DFT results

hexagonal Co₂Sc₂N₃Cl₃ (P6̄m2)
functional: DFT-r2SCAN
remark: not the ground state
net magnetic moment: 0.5 μB per atom

rhombohedral ordered InP₀.₅As₀.₅ (R3m)
functional: revPBE+D3(BJ)
theoretical band gap: 0.3 eV

rhombohedral ordered Sn₀.₃Si₀.₇ (R3m)
functional: GFN1-xTB (tight binding)
volume: 25 Å³ per atom

monoclinic TaTiSi₄ (P2₁/m)
functional: DFT-r2SCAN
lattice constant a: 7.066 Å
lattice constant b: 3.574 Å
lattice constant c: 7.132 Å
density: 6.492 g/cm³
mean distance to the nearest neighbour: 2.497 Å
β of the conventional cell: 104.3 °

monoclinic ordered In₀.₃₇₅Al₀.₆₂₅As (Cm), using the In₃Al₅P₈ cell parameters
functional: DFT-PBEsol
mean distance to the nearest neighbour: 2.398 Å
mean distance from the As site to its 4 nearest neighbours: 2.436 Å

orthorhombic ordered SrHf₀.₅Zr₀.₅O₃ (Amm2)
functional: DFT (LDA)
volume: 14 Å³ per atom

tetragonal LaSi₆ (P4/nbm)
functional: DFT-PBE
remark: doubtful: it includes the strain energy of another functional's geometry
formation energy: 0.0 eV per atom

rocksalt CsI, (001) in-plane biaxial strain of +3%
functional: PBE+D3(BJ)+SOC
lowest optical phonon at the zone centre (negative if imaginary): 51.90 cm⁻¹

monoclinic Ti₃VSi₂Ge₂ (Pm), (010) in-plane biaxial strain of +1.2%
functional: vdW-DF-cx
density of states within about 0.2 eV of the Fermi level: 0.532 states/eV per atom
energy relative to the unstrained cell: 3.171 meV/atom
mean in-plane stress, positive in tension: 2.717 GPa

trigonal ordered CuGa₀.₅Al₀.₅O₂ (P3̄m1), (0001) in-plane biaxial strain of +2%
functional: DFT-PBEsol
volume: 11 Å³ per atom

monoclinic ordered Mg₀.₂₅Zn₀.₇₅O (Pm)
functional: HSE06@PBE
theoretical smallest direct gap: 3.104 eV
experiment: Mg0.25Zn0.75O (alloy, wurtzite, P63mc): band gap = 3.8 eV (film, 300 K, optical absorption)

monoclinic ordered Sn₀.₅Ge₀.₅Se₀.₈₇₅Te₀.₁₂₅ (Pm), under uniaxial strain of +2% in the [100] direction
functional: DFT (LDA)
theoretical smallest direct gap: 0.720 eV

WTe₂, two-dimensional crystal, +3% uniaxial strain along the shortest lattice vector, other dimensions fixed
functional: DFT-PBEsol
mean electron effective mass: 0.29 electron masses

HfSnTiN3 (P3m1)
functional: DFT-PBE
density of states within about 0.2 eV of the Fermi level: 0.096 states/eV per atom
Drude plasma energy (mean over directions): 3.754 eV
Drude plasma energy (in the basal plane): 4.583 eV
Drude plasma energy (along c): 0.517 eV
resistivity times mean free path, ρλ (mean over directions): 31.50 10⁻¹⁶ Ω m²
resistivity times mean free path, ρλ (in the basal plane): 21.15 10⁻¹⁶ Ω m²

dhcp Al, (0001) plane strained biaxially by +3%, remaining dimensions unchanged
functional: EAM (force field)
remark: without LO-TO splitting
highest zone-center phonon frequency: 286 cm⁻¹

hexagonal HfGaN₂F (P6̄m2)
functional: DFT-PBE
formation energy: -1.1 eV per atom

InS, two-dimensional crystal
functional: DFT-r2SCAN
ionization potential: 6.7 eV

hexagonal SiC (P6̄m2)
functional: DFT-PBEsol
density of states within about 0.2 eV of the Fermi level: 0.284 states/eV per atom
mean Fermi velocity: 10.82 10⁵ m/s
energy relative to the R3m structure: 1235 meV/atom

rhombohedral VTi₃O₆ (R3)
functional: MACE-MPA-0 (machine-learned potential)
remark: without LO-TO splitting
highest zone-center phonon frequency: 483 cm⁻¹

rhombohedral BiAgF₄ (R3̄m)
functional: PET-MAD-S 1.6+D3(BJ) (machine-learned potential)
bulk modulus: 72 GPa

trigonal LuLa₃O₆ (P3m1)
functional: MACE-MPA-0 (machine-learned potential)
volume: 16 Å³ per atom

rhombohedral ZnPbS₂ (R3̄m)
functional: DFT-r2SCAN
remark: doubtful: it includes the strain energy of another functional's geometry
formation energy: -0.6 eV per atom

HfTiO4 (P-421m), +1.2% biaxial strain in the (001) plane
functional: DFT-PBEsol
strain normal to the (001) plane: -0.705 %

tetragonal Nb₂LaAgO₇ (I4̄m2), at 2.5 gigapascals
functional: DFT-PBEsol
change in volume: -2.273 %